Computed values

At the DFT-r2SCAN level, Mg3SeO6 [R3, rhombohedral] shows a volume per atom of 9.8 Å³ per atom.

According to DFT-PBEsol, BaNi2V2O8 [R-3, rhombohedral] has a volume per atom of 12.2 Å³ per atom. Experiment gives it a volume of 12.55 Å³/atom (diffraction).

According to DFT-r2SCAN, NaBa2Cd2Bi4 [Cmce, orthorhombic] has a volume per atom of 33.0 Å³ per atom.

At the DFT-r2SCAN level, K2Cu2NiO4 [C2/m, monoclinic] shows a volume per atom of 15.8 Å³ per atom.

At the r²SCAN+U level, BaCoFe6O11 [R-3m, rhombohedral] shows a volume per atom of 11.5 Å³ per atom.

At the DFT-r2SCAN level, Sr5Zn4Ga6 [P-3m1, trigonal] shows a volume per atom of 25.0 Å³ per atom.

According to DFT-PBE, CrPt3Ge [P4/nmm, tetragonal] has a volume per atom of 16.1 Å³ per atom.

At the DFT-r2SCAN level, LaRu3Zn2 [P6/mmm, hexagonal] shows a volume per atom of 17.4 Å³ per atom.

According to DFT-PBE, LaTaO3(TeO3) [C2/m] (no spin) has a volume per atom of 14.0 Å³ per atom.

According to DFT-r2SCAN, WOs3B [P6_3/mmc, hexagonal] has a volume per atom of 13.0 Å³ per atom.

At the DFT-PBE level, Cs2NaGaAs2 [Ibam, orthorhombic] shows a volume per atom of 33.0 Å³ per atom.

At the DFT-r2SCAN level, NiAs-type IrTe shows a volume per atom of 20.3 Å³ per atom. Experimentally, it has a volume of 18.09 Å³/atom (diffraction).

At the DFT-r2SCAN level, K2Hg7 [P-3m1, trigonal] shows a volume per atom of 29.4 Å³ per atom.

At the r²SCAN+U level, K3Ti2F9 [C2, monoclinic] shows a volume per atom of 14.5 Å³ per atom.

According to DFT-r2SCAN, LaAgAu [Pnma, orthorhombic] has a volume per atom of 24.2 Å³ per atom.

At the DFT-r2SCAN level, BaNi2SiP3 [P4_2/mmc, tetragonal] shows a volume per atom of 18.0 Å³ per atom.